Formula & Space group & Case & Method & Remark & Result & experiment \\
\hline
orthorhombic NbVSe$_4$ & Cmmm, no. 65 & - & DFT (PBEsol) & - & computed band gap 0.00 eV & - \\
SiO2 & I-4 & neutral O vacancy (site 1 of 2), 36-atom cell & DFT (PBEsol) & - & mean outward shift of the defect site's first shell of neighbours -0.327 Å; largest shift of a host atom 0.575 Å & - \\
TiSi3C4 & P3m1 & - & DFT (PBE) & - & lowest optical phonon at the zone centre (negative if imaginary) 111.7 cm⁻¹ & - \\
MnSiSb2 & P3m1 & (11-20) surface, 4.0 Å film & DFT-LDA & - & mean distance to the nearest neighbour 2.634 Å; distance between the film's outermost nuclei 1.594 Å; shortest distance between two atoms 2.609 Å & - \\
orthorhombic germanium(II) sulfide & Pnma, no. 62 & nanosheet, N = 2 layers & PBE0@PBE & - & ionization potential 5.60 eV & GeS (orthorhombic (GeS-type, Pnma)): ionisation energy 5.7 eV (photoemission) \\
WZ gallium monoarsenide(10$\bar{1}$0) & - & d$_{slab}$ = 6.9 Å & HSE06@PBE & - & computed band gap 1.76 eV & bulk GaAs (cubic, F-43m): band gap 1.35 eV \\
orthorhombic Co$_3$Ir$_2$(001) & Immm, no. 71 & d$_{slab}$ = 6.5 Å & BLYP & doubtful: it includes the strain energy of another functional's geometry & surface energy 2.23 J/m² & - \\
2H-silver cobaltite(11$\bar{2}$0) & - & d$_{slab}$ = 4.3 Å & DFT (PBE) & - & surface energy 1.33 J/m² & - \\
orthorhombic Al$_2$GaNAs$_2$ & Imm2, no. 44 & neutral Al on the Ga site, periodic cell with 30 atoms & DFT (PBE) & - & density of states within about 0.4 eV of the Fermi level 0.043 states/eV per atom & - \\
monoclinic Al$_4$SiO$_8$ & C2/m, no. 12 & neutral interstitial Al, periodic cell with 26 atoms & DFT (PBEsol) & doubtful & net spin moment of the cell 0.500 μB; largest spin moment on one atom 0.030 μB & - \\
orthorhombic PdPt$_3$Mo$_2$(110) & Pmm2, no. 25 & d$_{slab}$ = 6.7 Å & DFT (PBE) & - & density of states within about 0.2 eV of the Fermi level 0.825 states/eV per atom & - \\
ScInN2 & I41/amd & - & DFT-LDA & - & formation energy -1.16 eV per atom & - \\